According to r²SCAN, PdCuO₂ (#166) has a lattice constant a of 2.928 Å, a lattice constant c of 17.92 Å, a density of 7.563 g/cm³, a mean distance to the nearest neighbour of 1.960 Å and a mean distance from Pd to its 2 nearest neighbours of 1.953 Å.

At the HSE level, Se(S) in RuPS (#14) (1 in 12) shows a lattice constant a of 5.711 Å, a lattice constant b of 5.758 Å, a lattice constant c of 5.784 Å, a mean distance from the doped site to its 4 nearest neighbours of 2.352 Å and a change in volume per atom of 0.772 %.

At the GGA-PBEsol level, ordered Ga₀.₈Al₀.₂Sb (#82) shows a lattice constant a of 9.677 Å, a lattice constant c of 6.120 Å, a density of 5.301 g/cm³, a mean distance to the nearest neighbour of 2.648 Å and a shortest distance between two atoms of 2.646 Å.

According to GGA-PBEsol, Ga(Al) in Fe₃Al (#139) (1 in 8) has a lattice constant a of 3.985 Å, a lattice constant c of 11.41 Å, a mean distance from the doped site to its 8 nearest neighbours of 2.447 Å and a change in volume per atom of 0.083 %.

At the r²SCAN level, Au(Pt) in La₂PtCu₃ (#69) (1 in 6) shows a lattice constant a of 7.779 Å, a lattice constant b of 8.697 Å, a lattice constant c of 15.01 Å, a mean distance from the doped site to its 3 nearest neighbours of 2.599 Å and a change in volume per atom of 0.443 %.

According to r²SCAN, P(O) in Sr₄IrO₆ (#167) (1 in 24) has a lattice constant a of 9.684 Å, a lattice constant c of 12.11 Å, a mean distance from the doped site to its nearest neighbour of 1.706 Å and a change in volume per atom of 2.152 %.

According to r²SCAN, Sn₃Ge₇Si₂ (#5) has a lattice constant a of 5.845 Å, a lattice constant b of 17.64 Å and a lattice constant c of 5.845 Å.

According to r²SCAN, Bi substituting for V (site 2 of 2) in Zr3V3C (Fd-3m) (1 in 12) has a lattice constant a of 12.30 Å, a mean distance from the doped site to its 6 nearest neighbours of 2.798 Å and a change in volume per atom of 2.189 %.

According to r²SCAN, In₄Ga₃AlSe₈ (#111) has a lattice constant a of 8.228 Å and a lattice constant c of 6.090 Å.

At the r²SCAN level, Cl(Te) (site 1 of 6) in HgZn₂Te₃ (#8) (1 in 18) shows a lattice constant a of 16.43 Å, a lattice constant b of 4.400 Å, a lattice constant c of 10.60 Å, a mean distance from the doped site to its 4 nearest neighbours of 2.864 Å and a change in volume per atom of 0.377 %.

At the r²SCAN level, Si(Ga) (site 3 of 3) in Ga₃AlP₃As (#25) (1 in 12) shows a lattice constant a of 3.882 Å, a lattice constant b of 3.895 Å, a lattice constant c of 10.99 Å, a mean distance from the doped site to its 4 nearest neighbours of 2.338 Å and a change in volume per atom of -0.649 %.

According to r²SCAN, Bi substituting for Te (site 2 of 3) in a sheet of Hf2TaS3Te3 (1 in 9) has a lattice constant a of 3.663 Å, a lattice constant b of 19.30 Å, a height between the outermost atoms of 3.987 Å, a mean distance from the doped site to its 3 nearest neighbours of 2.964 Å and a change in area per atom of -0.710 %.

At the r²SCAN level, ScIn₅CN₅ (#1) (close pair) shows a lattice constant a of 6.762 Å, a lattice constant b of 6.560 Å, a lattice constant c of 9.497 Å and a shortest distance between the two C atoms of 2.973 Å.

At the r2SCAN+D3(BJ) level, Se(Te) in W₃MoS₇Te (#156) (1 in 4) shows a lattice constant a of 3.202 Å, a lattice constant c of 25.21 Å, a mean distance from the doped site to its 3 nearest neighbours of 2.509 Å and a change in volume per atom of -0.541 %.

According to r²SCAN, Fe substituting for Co in LaCoN3 (C2/m) (8.33% Fe) (remark: doubtful) has a lattice constant a of 10.72 Å, a lattice constant b of 4.041 Å, a lattice constant c of 7.452 Å, a mean distance from the doped site to its 3 nearest neighbours of 1.795 Å and a change in volume per atom of 0.136 %.

At the r²SCAN level, Cd substituting for Al in β1-Cu3Al (Fm-3m) (1 in 8) shows a lattice constant a of 5.812 Å, a mean distance from the doped site to its 8 nearest neighbours of 2.595 Å and a change in volume per atom of 1.544 %.

At the HSE level, HgZn₂SeTe₂ (#6) shows a lattice constant a of 7.529 Å, a lattice constant b of 4.348 Å, a lattice constant c of 10.63 Å and a β of the conventional cell of 90.19 °.

At the r²SCAN level, Fe(Cu) in Au₃Cu₂ (#139) (1 in 10) shows a lattice constant a of 2.861 Å, a lattice constant c of 18.59 Å, a mean distance from the doped site to its 12 nearest neighbours of 2.754 Å and a change in volume per atom of 0.391 %.

At the r²SCAN level, Sb(Se) (site 4 of 6) in CaAsSe₃ (#1) (1 in 18) shows a lattice constant a of 5.935 Å, a lattice constant b of 5.832 Å, a lattice constant c of 8.478 Å, a mean distance from the doped site to its 6 nearest neighbours of 3.100 Å and a change in volume per atom of -0.669 %.

At the r²SCAN level, Ge(Sb) in Al₆PAs₄Sb (#6) (1 in 4) shows a lattice constant a of 7.039 Å, a lattice constant b of 3.988 Å, a lattice constant c of 9.935 Å, a mean distance from the doped site to its 4 nearest neighbours of 2.449 Å and a change in volume per atom of -0.991 %.

According to r²SCAN, IrNi₅ (#189) has a lattice constant a of 4.358 Å and a lattice constant c of 4.114 Å.

At the GGA-PBEsol level, RbLi₂SbBr₆ (#148) shows a lattice constant a of 6.845 Å, a lattice constant c of 24.70 Å, a density of 3.481 g/cm³, a mean distance to the nearest neighbour of 2.786 Å and a shortest distance between two atoms of 2.704 Å.

At the r2SCAN+D3(BJ) level, TaMo2Se6 (Cm) shows a lattice constant a of 17.48 Å, a lattice constant b of 3.363 Å, a lattice constant c of 6.668 Å, a density of 7.507 g/cm³, a mean distance to the nearest neighbour of 2.535 Å and a β of the conventional cell of 107.1 °.

At the r²SCAN level, ScMnF₅ (#15) shows a lattice constant a of 8.844 Å, a lattice constant b of 6.440 Å and a lattice constant c of 7.736 Å.

According to r²SCAN, HfTiCu (#129) has a lattice constant a of 3.072 Å, a lattice constant c of 10.70 Å, a density of 9.535 g/cm³, a mean distance to the nearest neighbour of 2.721 Å and a shortest distance between two atoms of 2.648 Å.

At the r²SCAN level, MgTiAu₄ (#123) shows a lattice constant a of 3.418 Å, a lattice constant c of 8.799 Å, a density of 13.89 g/cm³, a mean distance to the nearest neighbour of 2.795 Å and a shortest distance between two atoms of 2.776 Å.

At the HSE level, LiFeSi₂O₆ pyroxene (#15) (remark: not the ground state) shows a lattice constant a of 9.710 Å, a lattice constant b of 8.722 Å and a lattice constant c of 5.305 Å. Experiment gives LiFeSi2O6 (C2/c) a = 9.664, b = 8.66, c = 5.293 Å (powder, 295 K, X-ray diffraction, on the paper's own axes).

At the r2SCAN+D3(BJ) level, S(Te) (3-fold site) in In₃Te₄ (#166) (1 in 16) shows a lattice constant a of 4.257 Å, a lattice constant c of 40.68 Å, a mean distance from the doped site to its 3 nearest neighbours of 2.588 Å and a change in volume per atom of -1.702 %.

According to r²SCAN, stannite Cu₂CoSnS₄ has a lattice constant a of 5.371 Å and a lattice constant c of 10.72 Å. In experiments on it, a = 5.399 Å (tetragonal).

At the r²SCAN level, Si(P) (site 2 of 2) in InGa₂PAs₂ (#156) (1 in 8) shows a lattice constant a of 4.036 Å, a lattice constant c of 20.22 Å, a mean distance from the doped site to its 4 nearest neighbours of 2.411 Å and a change in volume per atom of 0.123 %.

According to r2SCAN+D3(BJ), As substituting for Te (next to 3 Ta) in TaW3Se6Te2 (P3m1) (1 in 6) has a lattice constant a of 3.375 Å, a lattice constant c of 26.61 Å, a mean distance from the doped site to its 3 nearest neighbours of 2.590 Å and a change in volume per atom of -0.872 %.

According to r2SCAN+D3(BJ), Sb substituting for Sn in NbSnS2Se2 (P-3m1) (1 in 4) has a lattice constant a of 3.591 Å, a lattice constant c of 12.13 Å, a mean distance from the doped site to its 6 nearest neighbours of 2.609 Å and a change in volume per atom of 0.821 %.